First-principles data

According to HSE06, AlCoCsF$_6$ in Imma has a formation energy of -3.21 eV/atom.

According to r2SCAN, Zr$_2$N$_2$S in P6$_3$/mmc has a formation energy of -1.98 eV/atom.

According to r²SCAN+rVV10, BiYTe$_3$ in R3m has a formation energy of -0.95 eV/atom.

According to r2SCAN, NaSi$_2$O$_5$H in C2/m has a formation energy of -2.53 eV/atom.

Experiment gives CrCuO2 (R-3m) a formation enthalpy of -670.8 kJ/mol, or -1.738 eV/atom (delafossite 3R, powder, 298 K, third-law analysis of literature emf data with measured heat capacity). At the r²SCAN+U level, CrCuO$_2$ in R$\bar{3}$m shows a formation energy of -1.76 eV/atom.

At the r2SCAN level, CoNb$_2$B$_2$ in P4/mbm shows a formation energy of -0.66 eV/atom.

According to r²SCAN+rVV10, Zn$_2$MgSe$_3$ in Cc has a formation energy of -1.02 eV/atom.

At the r²SCAN+rVV10 level, MgLiSbO$_4$ in P4$_1$22 (spin polarisation off) shows a formation energy of -2.23 eV/atom.